Computed values

According to HSE06, the (100) surface of GaAl2PAs2 (space group Imm2) (8.0 Å film) has a computed bandgap of 1.97 eV.
At the LDA level, K4BePAs (space group R3m) shows a computed bandgap of 0.82 eV.
At the PBE0@PBE level, the (001) KAgSiO3 surface (space group C2/c) (t_film = 5.0 Å) shows a computed bandgap of 4.83 eV.
At the PBEsol level, the (100) surface of GeSiO4 (space group Pmn21) (8.4 Å film) shows a computed bandgap of 1.07 eV.
Measurements on KYS2 (R-3m) find a band gap of 4.01 eV (doped, band edge in photoluminescence excitation). At the HSE06@PBE level, the (11-20) KYS2 surface (space group R-3m) (t_film = 8.1 Å) shows a computed bandgap of 3.68 eV.
Measurements on ZnAl2Se4 (I-4) find a band gap of 3.68 eV (single crystal, 10 K, direct, from A exciton series limit, E||c, excitonic reflection spectra). At the r2SCAN level, zinc aluminum selenide (space group I-4) shows a computed bandgap of 2.87 eV.
At the LDA level, a sheet of W3S5Te (space group Cm) (2-layer) shows a computed bandgap of 0.93 eV.
According to LDA+U, TaVO5 (space group P2_1/m) has a computed bandgap of 1.65 eV.
According to PBEsol, Ba3LaAs2 (space group Immm) has a computed bandgap of 0.00 eV.
According to PBE, the (11-20) surface of InAlSb2 (space group R3m) (4.5 Å film) has a computed bandgap of 1.21 eV.
At the PBEsol level, Ti8V2C3N3 (space group P3m1) shows a computed bandgap of 0.00 eV.
At the LDA level, the (11-20) surface of CoRu (space group R-3m) (5.2 Å film) shows a computed bandgap of 0.00 eV.
As measured, bulk SiO2 (phase not stated) has a band gap of 9.0 eV (indirect). According to HSE06@PBE, the (001) surface of α-cristobalite SiO2 (space group P41212) (8.8 Å film) has a computed bandgap of 5.56 eV.
According to HSE06@PBE, a (11-20) film of CdZnO2 (approximately 8 Å thick, indexed in the ordered unit cell, with Sn on the outermost Cd sites) has a computed bandgap of 2.18 eV.
At the HSE06 level, a sheet of As4Se5S shows a computed bandgap of 2.70 eV.
Measurements on bulk PbS0.5Se0.5 (alloy, Fm-3m) find a band gap of 0.33 eV (300 K). At the PBE level, the (11-20) Pb2SSe surface (space group R-3m) (t_film = 4.3 Å) shows a computed bandgap of 1.68 eV.